Simulation summary

Within DFT-PBE, CaIn (Pm3̄m) (ε_[111] = -2%, uniaxial) is found to have a volume per atom of 28.5 Å3/atom. rutile VO2 (P42/mnm) (+2.4% uniaxial strain along [001]) was studied in DFT (r2SCAN), where its magnetic moment per atom equals 0.33 μ_B/atom. ordered AlAs₀.₅Sb₀.₅ (R3m) (ε_biax = -1% in the (112̄0) plane) was studied in HSE06@PBE, where its theoretical bandgap equals 0.94 eV. Pb2BiNbO6 (P4/mmm) was studied in DFT-PBE, where its crystal density equals 8.637 g cm⁻³, its mean nearest-neighbor separation equals 2.250 angstrom, its lattice parameter a equals 4.281 angstrom, its unit cell dimension c equals 8.521 angstrom and its ⟨d_NN⟩ (Pb site, 12-fold coordination) equals 3.024 angstrom. In experiments on unstrained SiC (R3m), the volume is 10.36 Å³/atom (diffraction). SiC (P6₃mc) (ε_biax = +0.5% in the (0001) plane) was studied in DFT-PBEsol, where its volume per atom equals 10.4 Å3/atom. Within SCAN, ordered Ta₀.₅Nb₀.₅TiO₄ (Pmmm) is found to have a magnetic moment per atom of 0.14 μ_B/atom. Within DFT-PBEsol, LaPt₂GeGa (Pmm2) (lattice fixed to that of LaPt₂GeSi) is found to have an average DOS within approximately ±0.2 eV of the Fermi level of 0.538 states/eV per atom. Within PBE+D4, CuAgCl₂ (P4̄m2) (under an applied pressure of 4 GPa) (remark: without LO-TO splitting) is found to have a maximum zone-center phonon frequency (no LO-TO splitting) of 281 cm-1.